Crystal & Space group & expt. & Method & V/N [Å3/atom] \\
\hline
InTlFr$_{2}$Cl$_{6}$ & Fm$\bar{3}$m & - & HSE06 & 35.4 \\
cubic indium germanate & - & In2Ge2O7 (C2/m): volume = 12.73 Å³/atom (300 K, diffraction) & r2SCAN+D3(BJ)-ATM & 10.4 \\